We ran GGA-PBE on orthorhombic NiSi [Pnma] and found that its V/N is 12 Å³/atom. When NiSi (Pnma) is measured, the volume is 12.10 Å³/atom (diffraction). When the (1 1 0) face of tetragonal Co<sub>2</sub>Fe<sub>3</sub>Ni [P4/mmm] (film 8.0 angstroms in thickness) is calculated with vdW-DF, the work function φ is 4.6 eV. We ran GGA-PBEsol on a neutral Fe vacancy (VFe) in cubic BeFeNiSi [F-43m] (32 atoms per supercell) and found that its DOS within ~0.4 eV of E<sub>F</sub> is 0.417 states/eV per atom. When orthorhombic AlCo<sub>2</sub>Ir [Immm] is calculated with PET-OMat-S (machine-learned potential), the V/N is 13 Å³/atom. We ran GGA-PBE on the (1 0 0) face of monoclinic Fe<sub>6</sub>Mn [C2/m] (film 4.4 angstroms in thickness) and found that its surface energy γ is 2.7 J/m^2. We ran GGA-PBE on Lu substituting for Y in YAl2 [Fd-3m] (1 in 8) (remark: doubtful) and found that its DOS within ~0.4 eV of E<sub>F</sub> is 0.502 states/eV per atom. When the (11-20) face of rhombohedral ordered Zn<sub>0.5</sub>Hg<sub>0.5</sub>S<sub>0.5</sub>Te<sub>0.5</sub> [R3m] (film 4.3 angstroms in thickness) is calculated with MACE-MPA-0 (machine-learned potential), the surface energy γ is 0.1 J/m^2. When the (11-20) face of rhombohedral BiLi<sub>2</sub>NbO<sub>6</sub> [R-3] (film 7.8 angstroms in thickness) is calculated with GGA-PBEsol, the average distance from each atom to its closest neighbor is 1.935 angstrom, the film thickness measured between the outermost atomic centers is 7.118 angstrom and the smallest interatomic separation is 1.767 angstrom.